Computed values

orthorhombic Ti$_{5}$Pd (Cmmm) / DFT-LDA (remark: doubtful: it includes the strain energy of another functional's geometry) / formation energy: -0.18 eV/atom
Li2AcAlTeSe2S (P1) / DFT (r2SCAN) / formation energy: -1.57 eV/atom
trigonal Cs$_{2}$CoS$_{2}$F (P-3m1) / SOGGA11 / formation energy: -0.83 eV/atom
monoclinic Mg$_{2}$RuInGa$_{2}$ (C2/m) / OFR2 / formation energy: -0.17 eV/atom
AgZrZn2 (P4/mmm) / SOGGA / formation energy: -0.19 eV/atom
rhombohedral Hf$_{3}$Al$_{4}$B$_{2}$ (R32) / RPA@r2SCAN / formation energy: -0.20 eV/atom
epsilon-Ag$_{3}$Sn / DFT (PBEsol) / formation energy: -0.05 eV/atom; vs experiment: formation enthalpy -18.76 kJ/mol, or -0.04862 eV/atom (298.15 K, solid-state EMF at 327-427 K)
tetragonal SrAgGe$_{3}$ (I4mm) / DFT (PBEsol) / formation energy: -0.34 eV/atom
triclinic Al$_{2}$GaSbAs$_{2}$ (P1) / DFT (r2SCAN) / formation energy: -0.44 eV/atom
In3AlSb2As2 (Pmm2) / DFT (PBEsol) / formation energy: -0.14 eV/atom
D1a Ni$_{4}$W / DFT (r2SCAN) / formation energy: -0.06 eV/atom
tetragonal Y$_{2}$ScInN$_{4}$ (I4/mmm) / DFT-LDA (remark: doubtful: it includes the strain energy of another functional's geometry) / formation energy: -1.54 eV/atom
trigonal Zr$_{3}$VIn$_{2}$C$_{2}$ (P3m1) / TM / formation energy: -0.67 eV/atom
Ti5Sn (Cmmm) / r2SCAN+SOC / formation energy: -0.21 eV/atom
trigonal Cu$_{3}$In$_{3}$SeS$_{5}$ (P31m) / DFT (PBEsol) / formation energy: -0.43 eV/atom
tetragonal FeNi$_{3}$ (I4/mmm) / OFR2 (remark: doubtful: it includes the strain energy of another functional's geometry) / formation energy: -0.07 eV/atom
tetragonal TaNi$_{3}$Al$_{2}$ (P4/mmm) / DFT (r2SCAN) / formation energy: -0.51 eV/atom
trigonal RbLiZrF$_{6}$ (P312) / DFT (r2SCAN) / formation energy: -3.66 eV/atom
cubic CaCd$_{3}$O$_{4}$ (Pm-3m) / r2SCAN+D3(BJ) / formation energy: -1.80 eV/atom
Ti5Ga (Cmmm) / SevenNet-0 (machine-learned potential) (remark: doubtful: it relaxed to a cell whose proportions differ from the given one's by over 8%) / formation energy: -0.26 eV/atom
monoclinic Ca$_{2}$Cu$_{4}$SeS$_{3}$ (Cm) / r2SCAN-L (remark: doubtful: it includes the strain energy of another functional's geometry) / formation energy: -1.02 eV/atom
rhombohedral CoMoF$_{6}$ (R-3) / DFT-LDA (remark: not the ground state; doubtful: it relaxed to a cell whose proportions differ from the given one's by over 8%) / formation energy: -2.52 eV/atom
hexagonal Hf$_{4}$ZnN$_{2}$S (P-6m2) / DFT (r2SCAN) / formation energy: -1.36 eV/atom
monoclinic Mn$_{2}$HgSeTe$_{2}$ (Cm) / DFT (r2SCAN) (remark: not the ground state) / formation energy: -0.52 eV/atom
monoclinic CaV$_{2}$O$_{6}$ (C2/m) / DFT (PBEsol) / formation energy: -2.66 eV/atom; vs experiment: formation enthalpy -2329.3 kJ/mol, or -2.6824 eV/atom (single crystal, 298 K)
hexagonal Fe$_{3}$PbSb$_{2}$ (P-6m2) / AM05 (remark: doubtful: it includes the strain energy of another functional's geometry) / formation energy: 0.22 eV/atom
tetragonal SrHfCoAs$_{2}$ (I-4m2) / DFT (r2SCAN) / formation energy: -0.90 eV/atom
Cu4PtRuMg2 (#139) / MS-B86bl / formation energy: -0.11 eV/atom
monoclinic Cs$_{2}$SrZn$_{2}$Se$_{3}$S (Cm) / DFT (PBEsol) / formation energy: -1.22 eV/atom
tetragonal HfPt$_{2}$In (P4/mmm) / PET-MAD-S 1.6 (machine-learned potential) (remark: doubtful: it relaxed to a cell whose proportions differ from the given one's by over 8%) / formation energy: -0.89 eV/atom
monoclinic C$_{2}$SiGe$_{3}$ (Cm) / DFT (PBEsol) / formation energy: 0.41 eV/atom
tetragonal LaCuAl$_{2}$Ga (I4mm) / r2SCAN+SOC / formation energy: -0.60 eV/atom